| compound | space group | functional | result | lab value |
|---|---|---|---|---|
| lanthanum bromide | #63 | r2SCAN+rVV10 | E$_{form}$ -2.3 eV atom⁻¹ | LaBr3 (P63/m): formation enthalpy = -907.3 kJ/mol, or -2.351 eV/atom (powder, 298.15 K, solution calorimetry in HCl) |
| Fe(CO3)2 | P-3 | r2SCAN+U+rVV10 | minimum carbon–oxygen bond distance d$_{min}$ 1.28 Å; minimum iron–oxygen bond distance d$_{min}$ 1.99 Å | - |
| Rb4CuCd3F12 | I4/mmm | r2SCAN | ΔE$_{hull}$ 17 meV/atom; cohesion energy 3.64 eV atom⁻¹; theoretical density 4.93 g/cc | - |
| La$_{2}$SeS | #166 | r2SCAN+rVV10 | mean Bader atomic volume of lanthanum 23.1 Å³; mean Bader atomic volume of selenium 32.7 Å³; mean Bader atomic volume of sulfur 27.9 Å³ | - |
| Hf$_{4}$IrGa$_{3}$ | #25 | r2SCAN | hafnium 5d occupation number per atom 3.0; centroid of the occupied Hf 5d PDOS (E$_{F}$ = 0) -2.18 eV; iridium 5d occupation number per atom 7.9; centroid of the occupied Ir 5d PDOS (E$_{F}$ = 0) -3.34 eV; gallium 4s occupation number per atom 1.0; centroid of the occupied Ga 4s PDOS (E$_{F}$ = 0) -7.05 eV | - |
| LaMgPd | #189 | r2SCAN | product of resistivity and electron mean free path along the least favourable axis 25.1 ×10⁻¹⁶ Ω m² | - |
| Ti2WGa2 | P4/mbm | r2SCAN | total DOS at the Fermi energy calculated with SOC 0.57 per eV per atom | - |
| MgTcCl6 | C2/m | r2SCAN+rVV10 shifted to the HSE06 gap | refractive index in the long-wavelength limit 2.04; optical permittivity ε$_{opt}$ 4.16; real part of the complex refractive index at 589 nm 2.15; birefringence in the long-wavelength limit 0.126; birefringence at a wavelength of 589 nm 0.187; direct absorption edge (α = 1 μm⁻¹) 3.00 eV | - |
| YMg$_{6}$Al | #38 | r2SCAN | CIE L* 88; color coordinate a* 1; colour coordinate b* 4; C*$_{ab}$ 4 | - |
| K$_{2}$AuAs | #63 | r2SCAN+rVV10 | E$_{form}$ -0.6 eV atom⁻¹ | - |
| Cs2CuF8 | C2/m | HSE06 | calculated minimum direct band gap 2.10 eV | - |
| V$_{2}$O$_{3}$F$_{2}$ | #2 | r2SCAN+U shifted to the HSE06 gap | calculated absorption onset relative to the band gap 0.12 eV; direct absorption edge (α = 10 μm⁻¹) 2.65 eV; α$_{dir}$(589 nm) 0.00 per μm; maximum theoretical PV efficiency for a 0.5-micrometer-thick absorber (direct absorption only) 15.3 % | - |